Simulation summary

Formula & Symmetry & System & observed & Method & Remark & Result \\
\hline
NASICON-type RbTi₂(PO₄)₃ & - & - & - & HSEsol & - & formation energy -2.78 eV/atom \\
C15 YFe₂ & Fd3̄m, #227 & - & saturation moment per atom = 0.967 μB (cubic, magnetization) & r2SCAN+rVV10 & - & net spin moment 1.23 μB per atom \\
antiperovskite MgNi₃C & - & - & - & BLYP & - & Ni spin moment 0.00 μB \\
CrCl3 & C2/m & - & a = 5.96, b = 10.319, c = 6.116 Å (monoclinic, powder, 293 K, neutron diffraction, on the paper's own axes) & revTPSS & - & a-axis lattice constant 6.017 angstrom; cell parameter along the b axis 10.421 angstrom; unit-cell parameter c 7.539 angstrom; unit cell parameter beta 104.44 degrees \\
monoclinic WCl₄ (tungsten tetrachloride) & C2/m, #12 & - & - & r2SCAN+U+rVV10 & - & W spin moment 1.21 μB \\
ZnTa2O6 & P42/mnm & - & ZnTa2O6 (Pbcn): volume = 11.32 Å³/atom (diffraction) & HSEsol & - & average volume per atom 11.2 Å3/atom \\
wolframite-type MgWO4 & P2/c & - & - & optB86b-vdW & - & G_iso 65.8 GPa; polycrystalline elastic modulus E 171 GPa; ν_iso 0.300; C11 217 GPa; C12 99.0 GPa; C13 98.7 GPa \\
tistarite (titanium(III) oxide) & - & - & - & BLYP & - & Ti spin moment 0.00 μB \\
cubic NaBrO₃ (sodium bromate) & P2₁3, #198 & - & bulk modulus = 30.9 GPa (single crystal, 298 K, from single-crystal elastic constants) & revPBE+D3 & - & bulk modulus 28 GPa \\
hexagonal LaCu₂ intermetallic & P6/mmm, #191 & - & a = 4.345, c = 3.819 Å (diffraction) & BLYP & - & a-axis lattice constant 4.401 angstrom; unit-cell parameter c 3.984 angstrom \\
2H-tungsten diselenide & - & based on the r²SCAN-rVV10 crystal structure & band gap = 1.2 eV (2H, bulk, indirect) & G0W0 and the Wannier-Mott model, for the lowest exciton, which may be dark or indirect & estimated for the indirect exciton, with the direct one at 1.89 eV, and with the binding by the Wannier–Mott model & calculated optical band gap 1.43 eV \\
monoclinic P₂Se₅ (phosphorus pentaselenide) & P2₁/c, #14 & - & - & r2SCANh & - & a-axis lattice constant 7.072 angstrom; cell parameter along the b axis 21.255 angstrom; unit-cell parameter c 6.007 angstrom; unit cell parameter beta 114.28 degrees \\
cubic hafnium(IV) nitride & - & - & - & LAK & - & G_iso 111 GPa; polycrystalline elastic modulus E 284 GPa; ν_iso 0.284; C11 398 GPa; C12 130 GPa; C13 130 GPa \\
cubic K₂S (potassium sulphide) & Fm3̄m, #225 & based on the r²SCAN-rVV10 crystal structure & - & r2SCANh & - & calculated E_g^dir 3.58 eV \\
chrysoberyl (beryllium aluminate) & - & - & volume = 8.16 Å³/atom (diffraction) & r2SCAN+rVV10 & - & average volume per atom 8.1 Å3/atom \\
C14 TiCr₂ & P6₃/mmc, #194 & - & - & vdW-DF2 & - & G_iso 58.7 GPa; polycrystalline elastic modulus E 159 GPa; ν_iso 0.353; C11 277 GPa; C12 131 GPa; C13 136 GPa \\
monoclinic lanthanum dititanate & - & based on the r²SCAN-rVV10 crystal structure & - & r2SCAN & of the electrons alone, at long wavelengths & refractive index 2.28; birefringence Δn 0.107 \\
M'-YTaO4 & P2/c & - & a = 5.295, b = 5.46, c = 5.108 Å (M' monoclinic, 300 K, P2/a setting, powder XRD, on the paper's own axes) & LDA & - & a-axis lattice constant 5.062 angstrom; cell parameter along the b axis 5.348 angstrom; unit-cell parameter c 5.240 angstrom; unit cell parameter beta 96.60 degrees \\
triclinic silver dimolybdate & - & - & a = 6.091, b = 7.459, c = 7.667 Å (single crystal, 150 K, single-crystal XRD, on the paper's own axes) & PBE0 & it relaxed far from the starting structure & a-axis lattice constant 6.036 angstrom; cell parameter along the b axis 9.428 angstrom; unit-cell parameter c 7.702 angstrom; α 115.07 degrees; unit cell parameter beta 91.81 degrees; γ 122.71 degrees \\
triclinic AgBiP₂S₆ & P1̄, #2 & - & a = 6.383, b = 7.144, c = 9.537 Å (single crystal, 298 K, single-crystal X-ray diffraction, on the paper's own axes) & r2SCAN0 & - & a-axis lattice constant 6.438 angstrom; cell parameter along the b axis 7.367 angstrom; unit-cell parameter c 9.796 angstrom; α 94.06 degrees; unit cell parameter beta 90.11 degrees; γ 95.97 degrees \\
rhombohedral Na₃Sn₂ClF₆ & R3̄c, #167 & - & - & optB86b-vdW & - & average volume per atom 17.0 Å3/atom \\
monoclinic KInS₂ (potassium indium sulfide) & C2/c, #15 & - & volume = 27.91 Å³/atom (diffraction) & HSE06+D3 & - & average volume per atom 26.7 Å3/atom \\
monoclinic Sn₂P₂Se₆ (tin selenohypodiphosphate) & P2₁/c, #14 & - & volume = 25.23 Å³/atom (diffraction) & vdW-DF3-opt2 & - & average volume per atom 25.2 Å3/atom \\
AlI3 & P21/c & - & - & B3LYP & it relaxed far from the starting structure & calculated band gap 4.74 eV \\